| compound | space group | lab value | method | remark | average volume per atom [Å³ per atom] |
|---|---|---|---|---|---|
| Bi2O2Se | Fmmm | Bi2O2Se (I4/mmm): volume = 18.49 Å³/atom (diffraction) | rev-vdW-DF2 | - | 18.7 |
| CdZnGa4O8 | C2/m | - | MACE-MPA-0 (machine-learned potential) | - | 11.3 |
| Pt | Fm-3m | volume = 15.08 Å³/atom (diffraction) | SCAN | - | 14.8 |
| Ba2ZrHfO6 | P4/mmm | - | PBE | - | 15.0 |
| ZrMoS4 | Cm | - | GFN1-xTB (tight binding) | doubtful: it relaxed to a cell whose proportions differ from the given one's by over 8% | 19.3 |
| In2GaAs2Sb | Imm2 | - | r2SCAN | - | 28.5 |
| As2STe2 | Cm | - | PBEsol | - | 25.6 |
| MgZnSn2O6 | R3 | - | PBEsol | - | 11.4 |